First-principles data

tetragonal TiCuGeSi (space group P4/nmm, #129) was studied in r2SCAN+SOC, where its N(E) within ~0.4 eV of E_F equals 0.437 states/eV per atom.
Arsenic on the sulfur site (As_S) in triclinic ordered ZrS₀.₄Se₁.₆ (space group P1̄, #2) (1 in 4) was studied in MACE-MPA-0+D3(BJ) (machine-learned potential), where its substitution energy E_sub equals 2.29 eV.
Within PBEsol, tetragonal Mn₄Co₃Ni (space group P4/mmm, #123) is found to have a net spin moment of 2.07 Bohr magnetons per atom.
Bromine on the oxygen site (Br_O) (site 1 of 3) in orthorhombic Ag₂BiO₃ (space group Pnn2, #34) (1 in 12) was studied in HSE06, where its computed max. energy gap near E_F equals 0.962 eV, its computed energy gap between occupied and unoccupied states equals 0.865 eV, its total spin magnetic moment of the cell equals 1 μB and its largest on-site spin moment equals 0.187 μB. When Ag2BiO3 (Pnn2) is measured, the optical gap is 1.25 eV (roughly, at an unstated temperature, by spectroscopic ellipsometry, on a polycrystal).
Within HSE06, chlorine on the fluorine site (Cl_F) in cubic Fr₂NaRhF₆ (space group Fm3̄m, #225) (1 in 18) is found to have a computed max. energy gap near E_F of 3.970 eV and a computed energy gap between occupied and unoccupied states of 3.970 eV.
A (110)-oriented surface of tetragonal Y₃Ag₂In (space group P4/mmm, #123) (7.6 Å film) was studied in PBEsol, where its vacuum work function equals 3.48 eV.
Within r2SCAN+SOC, a (010)-oriented surface of orthorhombic BaMg₅Pt₂ (space group Immm, #71) (12.2 Å film) is found to have a γ_surf of 0.77 J m-2.
A two-dimensional (2D) nanosheet of monoclinic Mo₂S₂SeTe (space group Pm, #6) (3 layers) was studied in HSE06+D3(BJ), where its computed band gap equals 0.57 eV.
Within r2SCAN-L, chromium on the platinum site (Cr_Pt) in cubic PtN₂ (space group Pa3̄, #205) (1 in 8) (remark: doubtful: the moment doesn't fit the electron count, so bands are partly filled on this k-mesh) is found to have a total spin magnetic moment of the cell of 2.722 μB and a largest on-site spin moment of 2.778 μB.
Within PBEsol, MoPt (space group Pmma) is found to have a N(E) within ~0.2 eV of E_F of 0.718 states/eV per atom and an average v_F of 3.726 10⁵ m/s.
A (100)-oriented surface of orthorhombic InGa₄AsSb₄ (space group Imm2, #44) (8.7 Å film) was studied in r²SCAN, where its electron affinity equals 3.91 eV.
Within PET-OMAD-S (machine-learned potential), tetragonal Y₄ScAg₅ (space group P4/mmm, #123) is found to have an elastic stiffness c44 of 37.04 GPa, a VRH Poisson's ratio of 0.326, a longitudinal wave velocity of the polycrystalline aggregate of 3.926 km s⁻¹, a v_t (polycrystal) of 1.996 km s⁻¹ and an elastic-constant Debye temperature T_D of 236.9 K.
Within r²SCAN, a neutral H interstitial in KNa2YI6 (space group R3) (30-atom cell, from the pure elements) is found to have an E_f of 2.00 eV.
Within r²SCAN, a (110)-oriented surface of cubic TaFe (space group Pm3̄m, #221) (6.4 Å film) (remark: doubtful) is found to have a vacuum work function of 4.49 eV.
Within HSE06, a neutral vacancy on the sulfur sublattice (V_S) in hexagonal Zr₃N₂S (space group P6₃/mmc, #194) (48-atom cell) is found to have a N(E) within ~0.4 eV of E_F of 0.276 states/eV per atom.
A (010)-oriented surface of orthorhombic MoInO₄ (space group Cmmm, #65) (6.8 Å film) was studied in vdW-DF-C09 (remark: doubtful), where its vacuum work function equals 4.78 eV.
A (112̄0)-oriented surface of rhombohedral SrAgIn₂ (space group R3̄m, #166) (9.3 Å film) was studied in PBEsol, where its γ_surf equals 0.73 J m-2.
Within PBEsol, a slab model of the (001) surface of Ni₄Al (about 7 Å thick, with In for the outermost Al) is found to have a vacuum work function of 4.77 eV.
Within PBEsol, triclinic La₂Cu₃Pd₃Al (space group P1, #1) is found to have a volume per atom of 17.6 Å³ per atom.
A (100) film of SrIr2Si2 (about 8 Å thick (on the ordered crystal's own axes), with Ni for the outermost Ir) was studied in r²SCAN, where its vacuum work function equals 3.80 eV.
Within revPBE0, rhombohedral Sr₃IrO₆ (space group R3̄, #148) (remark: not the ground state) is found to have a computed max. energy gap near E_F of 2.804 eV, a computed energy gap between occupied and unoccupied states of 2.804 eV and a largest on-site spin moment of 1.507 μB.
A neutral N interstitial in Sr8PtBi5 (space group I-4) (28-atom cell) was studied in r2SCAN+D3(BJ), where its N(E) within ~0.4 eV of E_F equals 0.191 states/eV per atom.
monoclinic RhTeBr (space group C2/m, #12) was studied in r2SCAN+D3(BJ), where its volume per atom equals 25.0 Å³ per atom.
HfZrN2 (space group P321) was studied in PET-OMat-S (machine-learned potential), where its Hill shear modulus equals 113.2 GPa, its Young's modulus (Voigt–Reuss–Hill average) equals 289.3 GPa, its highest phonon frequency at q = 0 for the cell used in the calculation equals 660.5 cm^-1, its formation energy referenced to the P6̄2m phases of ZrN and HfN equals 3.051 meV atom⁻¹, its VRH Poisson's ratio equals 0.277 and its longitudinal wave velocity of the polycrystalline aggregate equals 6.215 km s⁻¹.